Computed values

Compound, Space group, System, observed, Functional, Remark, Result
FePS4, -, "nanosheet, with the lattice vectors of NiPS4", -, LDA, -, electronic DOS in a window of about ±0.2 eV centered on the Fermi energy 0.601 states/eV per atom; spin polarisation near the Fermi level -95.98 %; largest single-site spin moment (m_max) 0.811 μ_B
PtZrSe3Te, -, "nanosheet, biaxial strain ε_∥ = +2%", -, CHGNet 0.3.0 (machine-learned potential), -, E(ε) − E(0) 2.427 meV per atom; mean normal membrane stress (tension positive) 0.442 N/m
W3MoS4Se4, Cm, -0.8% biaxial strain in the (100) plane, -, PBE+D3(BJ), -, unit-cell parameter a 25.67 Å; unit-cell parameter b 3.190 Å; length of lattice vector c 5.513 Å; mass density 8.188 g/cc; average nearest-neighbor distance 2.440 Å; shortest S–X distance (X in the first shell) 2.392 Å
HfIn2MgO6, #164, "under uniaxial strain of +2.25% in the [11-20] direction, other dimensions fixed", -, HSE06@PBE, -, calculated band-gap energy 2.90 eV
bcc Ta, -, -, volume 18.06 Å³/atom (diffraction), EAM (force field), -, atomic volume 18.0 Å³/atom
PbSn2In3Li2, #47, "(001) biaxial strain, ε = +1.5%", -, TPSS, doubtful: it includes the strain energy of another functional's geometry, E(ε) − E(0) 1.273 meV per atom
Ru3OsAs8, #12, -, -, PBEsol, -, atomic volume 16.6 Å³/atom
SnSiO4, #14, "(001) biaxial strain, ε = +2.4%", -, PBEsol, -, atomic volume 10.2 Å³/atom
Sn3Ag2, #164, -, -, PET-OMat-S (machine-learned potential), doubtful: it relaxed to a cell whose proportions differ from the given one's by over 8%, formation enthalpy 0.06 eV atom⁻¹
rutile SnO2, P42/mnm, +3% biaxial strain in the (001) plane, SnO2 (P42/mnm): band gap 3.6 eV (n-type), HSE06@PBE, -, calculated minimum vertical band gap 2.692 eV
NiCu2Se3, #187, -, -, HSEsol, -, calculated band-gap energy 0.00 eV
gamma′-GaNi3, -, with the lattice vectors of Ni3Si, -, rSCAN, -, electronic DOS in a window of about ±0.2 eV centered on the Fermi energy 0.576 states/eV per atom; average Fermi velocity 3.159 10⁵ m/s; spin polarisation near the Fermi level -60.49 %; largest single-site spin moment (m_max) 0.369 μ_B
TiAg2BaSe4, #23, -, -, PBEsol, doubtful: the gap is so narrow that the bands may be crossed or inverted, calculated band-gap energy 0.03 eV
MoHfCN, #156, -, -, PET-MAD-S 1.6 (machine-learned potential), -, single-crystal elastic constant C44 138.0 GPa
AlGaIn2O6, #146, pressure: 2 GPa, -, PBEsol, -, volumetric strain -1.006 %
PbO, #31, -, -, rev-vdW-DF2, doubtful, length of lattice vector c 3.571 Å
Na3BrI2, #164, "(0001) biaxial strain, ε = +2%", -, GW (G0W0 from PBE), -, calculated minimum vertical band gap 5.342 eV
Al2MoTi, #123, -, -, PET-OMat-S (machine-learned potential), -, single-crystal elastic constant C11 226.1 GPa; single-crystal elastic constant C12 84.38 GPa; single-crystal elastic constant C13 106.3 GPa; single-crystal elastic constant C33 175.3 GPa; single-crystal elastic constant C44 93.16 GPa
ilmenite MnCoO3, -, "(0001) biaxial strain, ε = +1.6%", "unstrained MnCoO3 (ilmenite, R-3): a = 4.933, c = 13.71 Å (298 K)", PBEsol, not the ground state, unit-cell parameter a 4.928 Å; length of lattice vector c 13.49 Å; mass density 5.683 g/cc; average nearest-neighbor distance 1.918 Å; shortest Mn–X distance (X in the first shell) 1.903 Å; distance from Mn to its farthest first-shell neighbor 1.936 Å
cubic perovskite CdCsCl3, -, "(001) biaxial strain, ε = +3%", unstrained CdCsCl3 (P63/mmc): optical gap 4.75 eV (optical absorption), PBE0@PBE, -, calculated minimum vertical band gap 4.316 eV
ZrCoP, F-43m, -, -, MACE-MPA-0 (machine-learned potential), -, min. optical phonon freq. at Γ (imag. as negative) 245.3 1/cm
MnFePtNi5, Pmm2, -, -, r2SCAN, -, magnetization M 1.34 μB/atom
Cd2SSe, #115, -, -, PBE, -, unit-cell parameter a 4.290 Å; length of lattice vector c 6.065 Å; mass density 4.997 g/cc; average nearest-neighbor distance 2.606 Å
MoWTe4, -, nanosheet, -, HSE06, -, ionisation energy 5.10 eV